Computed values

ordered MgS<sub>0.25</sub>Se<sub>0.5</sub>Te<sub>0.25</sub> (P3m1, No. 156) was studied in PBE, where its static k value equals 7.7. Mg<sub>3</sub>SbBi (P3m1, No. 156) (+1.6% isotropic strain within the (0001) plane) was studied in PBE+D3(BJ), where its V/N equals 26.8 Å³ per atom. HfSnSi<sub>2</sub>O<sub>8</sub> (Pmmm, No. 47) was studied in LDA, where its V/N equals 9.8 Å³ per atom. delafossite NiAgO<sub>2</sub> (R-3m, No. 166) (uniaxial strain ∥ [11-20]: -2.4%) was studied in PBE, where its V/N equals 11.7 Å³ per atom. Measurements on unstrained NiAgO2 (R-3m) find a volume of 11.45 Å³/atom (diffraction). Within PBEsol, beta-BiAgSe<sub>2</sub> (remark: doubtful: the gap is so narrow that the bands may be crossed or inverted) is found to have a computed minimum direct band gap of 0.747 eV. Within PBE, Zr<sub>2</sub>TaHfSi<sub>4</sub> (Pmmm, No. 47) is found to have an electronic density of states near the Fermi level (within about 0.2 eV) of 0.495 states/eV per atom. Within PBE, KH (Fm-3m) is found to have a ⟨ε<sub>∞</sub>⟩ of 2.722, a n<sub>∞</sub> (orientational average) of 1.650 and a birefringence (n<sub>e</sub> − n<sub>o</sub>) of 0.000. Experimentally, it has a refractive index of 1.453 (cubic, at 589 nm). Within EAM (force field), Al<sub>5</sub>Ni (C2/m, No. 12) (+4.5% isotropic strain within the (001) plane) is found to have an E<sub>strain</sub> of 26.39 meV/atom and an average in-plane stress (tensile positive) of 5.952 GPa. Within MACE-MPA-0 (machine-learned potential), BiSb (R3m, No. 160) (uniaxial strain ∥ [0001]: +1.5%) (remark: doubtful: it relaxed to a cell whose proportions differ from the given one's by over 8%) is found to have a softest optical mode frequency at q = 0 (negative if unstable) of 105.5 cm^-1. CuAuO2 (R-3m) was studied in PBEsol, where its V/N equals 14.0 Å³ per atom. Ta<sub>2</sub>CoO<sub>6</sub> (P4<sub>2</sub>/mnm, No. 136) (AFM, alternating (001) planes) was studied in PBEsol, where its maximum site-projected spin moment equals 2.541 μ_B and its energy relative to the ferromagnetically initialized state equals 7.84 meV per Co atom. Within PBE+D3(BJ), InGa3Te4 (P3m1) (+2% uniaxial strain along [1-100]) is found to have a V/N of 31.3 Å³ per atom.